Crystal	Space group	System	experiment	Theory	Remark	Bulk resistivity at room temperature [uOhm cm]
Ti4TaAg3Al2	P4mm	-	-	r2SCAN	-	42.7
B2 RuAl	Pm-3m, no. 221	ε_[111] = -4.5%, uniaxial	unstrained RuAl (Pm-3m): resistivity 14.3 μΩ cm (polycrystal, 300 K, van der Pauw)	r2SCAN	-	6.8
Au5Cu3	P4/mmm, no. 123	-	-	PBEsol	-	3.4
Nb2TaC3	Immm	-	-	PBEsol	-	17.7
TaWMo	Amm2, no. 38	-	-	PBEsol	-	4.3
TiHfAu	P4/nmm, no. 129	-	-	PBEsol	-	71.3
Ti2Ru3IrAl2	I-4m2, no. 119	-	-	r2SCAN	-	16.3
Mg2AuAg	I-4m2, no. 119	-	-	PBEsol	-	5.2
ScZr2AgCu2Al3	Amm2, no. 38	-	-	r2SCAN	-	62.0
CaLiAuAl	Cmc21, no. 36	-	-	PBEsol	-	25.3
NiCuIn4	P4/mmm	-	-	r2SCAN	-	5.3
Al2Ir	C2/m, no. 12	-	-	PBEsol	-	30.3
Sc3IrIn2Al3	P-62m, no. 189	-	-	PBEsol	-	25.7
Ta6PtAg	Pm-3, no. 200	-	-	PBEsol	doubtful	176.8
TiW3	P4/mmm, no. 123	-	-	r2SCAN	-	7.3
VTiSi	P4/nmm, no. 129	-	-	PBEsol	-	29.4
PdCd	Pmma	on the lattice of PdAg	-	PBEsol	-	2.8
Zr6PtSi2	P-62m	-	-	PBEsol	-	65.9
BaPdNiGa	R3m, no. 160	-	-	r2SCAN	-	28.6
TaHfMo4	P-3m1, no. 164	same cell size and shape as TaNbMo4	-	PBEsol	-	7.3
HfPtSi	P63mc, no. 186	-	-	r2SCAN	doubtful	64.2
CaRhSi	P4/nmm	-	-	r2SCAN	-	19.0
Hf2Zr2CN3	Pmm2, no. 25	-	-	PBEsol	-	13.0
L12 Au3Ni	-	-	-	PBEsol	-	4.3
CuPdIn	C2/m, no. 12	-	-	r2SCAN	-	9.1
SrGa3Al4	P4/mmm	-	-	r2SCAN	-	18.3
TaWMo2C4	Pmm2, no. 25	-	-	r2SCAN	-	19.8
Ti2Cu	I4/mmm, no. 139	-	-	r2SCAN	-	26.0
Rh2CuGa	Fm-3m, no. 225	same cell size and shape as Rh2CuSn	-	r2SCAN	-	10.5
Sc4NO3	Pm-3m, no. 221	-	-	PBEsol	-	14.5
Ca2CuNiGe2	P-4m2, no. 115	-	-	PBEsol	-	27.6
Ti2ZnSn	I-4m2, no. 119	-	-	PBEsol	doubtful	53.7